DFT results

Pb2Bi2O4Se in I4/mmm
functional: evGW0
calculated band gap: 1.5 eV

ScGeSb in P4/nmm
functional: DFT (r2SCAN)
magnetic moment: 0.0 μB per atom

AgInGeS4 in I-4
functional: DFT (r2SCAN)
density: 4.05 g/cm³
energy above competing phases: -3 meV/atom
cohesive energy: 3.50 eV/atom

full-Heusler Co2FeGa
functional: DFT (r2SCAN)
formation energy: -0.3 eV per atom
experiment: formation enthalpy -103 kJ/mol, or -0.267 eV per atom (give or take 0.027, at 298 K, by direct synthesis calorimetry)

ordered InTe0.25Se0.75 in R3m
functional: hybrid DFT (HSE06)
calculated least direct gap: 1.10 eV

Sr16PdSn7O30(O2) in Pm
functional: r²SCANh
formation energy: -2.5 eV per atom

In8Ga24P31N in P1
functional: r²SCANh
volume: 21 Å³ per atom

Sr3AsN in Pnma, neutral N vacancy, N-rich
functional: DFT (r2SCAN)
formation energy: 2.9 eV

LiHf3NiPd2AlSn2 in Imm2, start: r²SCAN
functional: GW (G0W0@r²SCAN)
calculated band gap: 0.8 eV

NdCuO3 (111) in C2/m
functional: DFT (r2SCAN)
adsorption energy of H on an anion: -1.45 eV

Ba5Sn2O9 in I4/mmm
functional: DFT (r2SCAN)
bulk modulus: 104 GPa

Li4CdGe2TeSe6 in C2
functional: DFT (r2SCAN)
density: 4.19 g/cm³
energy above competing phases: 8 meV/atom
cohesive energy: 3.19 eV/atom

ZnSiN2 in P4_12_12
functional: DFT (r2SCAN)
volume: 11 Å³ per atom

Ac3SbAsN in Pnma
functional: r²SCAN+rVV10
magnetic moment: 0.0 μB per atom

Er5Pd2Au in Pnma
functional: DFT (r2SCAN)
formation energy: -0.7 eV per atom

MnN in Fm-3m, no spin
functional: DFT (r2SCAN)
density: 7.23 g/cm³
cohesive energy: 3.85 eV/atom
states at Fermi level: 1.357 per eV per atom

NaSr4GdAg6(AsO4)6 in P-1
functional: DFT (r2SCAN)
formation energy: -1.8 eV per atom

GeSi38BC39As in P1
functional: DFT (r2SCAN)
formation energy: -0.2 eV per atom

TiW10Mo3S in P4/nmm
functional: DFT (r2SCAN)
magnetic moment: 0.0 μB per atom

Tm2Hf2O7 (110) in Ama2, against: InP
functional: HSE06, as a correction to r²SCAN
remark: 4f levels left out
ionisation energy by HSE06: 7.46 eV
electron affinity by HSE06: 2.11 eV

Sc15Ru8IrPt7Si in Cm
functional: DFT-PBEsol
volume: 16 Å³ per atom

Ti2Nb3S4 in C2/m
functional: DFT-PBEsol
magnetic moment: 0.0 μB per atom

K2ZnSe2 (100) in Ibam
functional: r²SCAN+rVV10
surface energy: 0.4 J/m²

KCuIn2S4 in R3m
functional: r²SCAN+rVV10
magnetic moment: 0.0 μB per atom

ordered CdSn0.5Ge0.5N2 in Pc
functional: r²SCAN+rVV10
density: 6.89 g/cm³
energy above competing phases: 41 meV/atom
cohesive energy: 3.70 eV/atom

MgAl2N2 in P6_3/mmc
functional: DFT (r2SCAN)
formation energy: -1.1 eV per atom

Bi2Sc6N3S2 in P-3m1
functional: DFT (r2SCAN)
density: 5.84 g/cm³
cohesive energy: 5.49 eV/atom
states at Fermi level: 0.293 per eV per atom

ZrBi2 in Pnma
functional: DFT (r2SCAN)
magnetic moment: 0.0 μB per atom

LuPaO4 in R-3m
functional: DFT (r2SCAN)
bulk modulus: 207 GPa

Li47MoO23N in Pm
functional: DFT (r2SCAN)
shear modulus: 44 GPa
Young's modulus: 109 GPa

Ta4Ag3Al4C2 in Pm
functional: DFT (r2SCAN)
formation energy: -0.4 eV per atom

TiAu12 in Im-3
functional: DFT (r2SCAN)
magnetic moment: 0.0 μB per atom